Simulation summary

[PET-OMat-S (machine-learned potential)] CSi3 (Fmm2): polycrystalline shear modulus in the Voigt-Reuss-Hill approximation = 55.02 GPa, Young's modulus (Voigt–Reuss–Hill average) = 143.0 GPa
[DFT (PBEsol)] Au4Ag5Sn3 (P3m1, trigonal), -2.4% biaxial strain in the (0001) plane (remark: doubtful): strain energy = 11.69 meV atom⁻¹
[r2SCAN meta-GGA] K2BrI (P4/mmm) (remark: doubtful): hole effective mass mh* harmonically averaged over directions = 0.988 m0
[CHGNet 0.3.0 (machine-learned potential)] AgAl (R-3m, rhombohedral): atomic volume = 17.1 A^3/atom [measured: volume 17.18 Å³/atom (diffraction)]
[DFT (PBE)] Cd2ZnS3 (I-4m2, tetragonal), -3% biaxial strain in the (001) plane: lattice parameter a = 3.931 Å, c lattice constant = 18.09 Å, theoretical density = 4.592 g cm⁻³, ⟨dNN⟩ = 2.450 Å, shortest center-to-vertex distance in the Cd coordination polyhedron = 2.533 Å, maximum distance from Cd to its first-shell neighbors = 2.538 Å
[DFT (PBEsol)] Ru3Ni5Ge2Si2 (P3m1, trigonal), +1.6% biaxial strain in the (0001) plane, other dimensions held: ⟨dNN⟩ = 2.420 Å, shortest center-to-vertex distance in the Ru coordination polyhedron = 2.410 Å, maximum distance from Ru to its first-shell neighbors = 2.904 Å
[DFT (PBEsol)] AlNbO4 (Imm2, orthorhombic), +3% biaxial strain in the (001) plane: computed Eg = 3.64 eV
[DFT (PBEsol)] LaTiPt2 (Fm-3m, cubic) (remark: not the ground state): lowest ω_opt(Γ) (< 0 if imaginary) = 35.79 cm⁻¹
[DFT (PBE)] CrMnSi2 (P21, monoclinic), +3% uniaxial strain along [010]: maximum distance from Mn to its first-shell neighbors = 2.868 Å, average strain perpendicular to the loading direction = -0.689 %
[AM05] BaFCl (P4/nmm, tetragonal), -0.5% biaxial strain in the (100) plane: conduction-band effective mass = 0.60 m0
[DFT (PBE)] NaCl-type YSe, -3% biaxial strain in the (001) plane: lowest ω_opt(Γ) (< 0 if imaginary) = 185.5 cm⁻¹
[r2SCAN meta-GGA] GeSiO4 (F-43m, cubic) (remark: doubtful): formation energy from the elements = -2.34 eV/atom
[DFT (PBE)] CrNbO4 (I41md, tetragonal): maximum local spin moment = 2.741 Bohr magnetons
[Stillinger-Weber (force field)] MoTe2, two-dimensional structure, +1% biaxial strain in its plane: strain energy = 2.471 meV atom⁻¹, average in-plane stress σ2D (+ tensile, − compressive) = 1.034 N/m
[DFT (PBE)] GaAl5N6 (P31m, trigonal), -2% biaxial strain in the (11-20) plane: atomic volume = 10.5 A^3/atom
[DFT (PBEsol)] anatase-type SnO2 (I41/amd, tetragonal), -4.5% biaxial strain in the (100) plane, other dimensions held: computed Eg = 2.28 eV [measured: unstrained SnO2 (rutile, P42/mnm): band gap 3.7 eV (0 K)]